We ran DFT (r2SCAN) on LaMg4Zn2 [Pnnm] and found that its bulk modulus B is 48 GPa.
When Sn5Se7 [C2/m] is calculated with DFT (r2SCAN), the bulk modulus B is 28 GPa.
When SrLaMgTaO6 [P21] is calculated with DFT (r2SCAN), the bulk modulus B is 149 GPa.
We ran r2SCAN+U on V2O3 [Ibca] and found that its bulk modulus B is 213 GPa. Measurements on V2O3 (R-3c) find a bulk modulus of 175 GPa (powder, X-ray diffraction under hydrostatic compression).
We ran DFT (r2SCAN) on DyNi3Be2 [P6/mmm] and found that its bulk modulus B is 147 GPa.
When monoclinic Pt3Si is calculated with DFT (r2SCAN), the bulk modulus B is 219 GPa.
When PtIn6Ge2O9 [Fm-3m] is calculated with DFT (r2SCAN), the bulk modulus B is 140 GPa.
When Sr3Cu4 [Cmcm] is calculated with DFT (r2SCAN), the bulk modulus B is 39 GPa.
We ran DFT (r2SCAN) on Y3InTe2 [Immm] and found that its bulk modulus B is 58 GPa.
When platinum(II) sulfate [C2/c] is calculated with DFT (r2SCAN), the bulk modulus B is 27 GPa.
We ran DFT (r2SCAN) on Bf-titanium monoboride and found that its bulk modulus B is 215 GPa.
When Ni4SnGe3 [Imm2] is calculated with DFT (r2SCAN), the bulk modulus B is 145 GPa.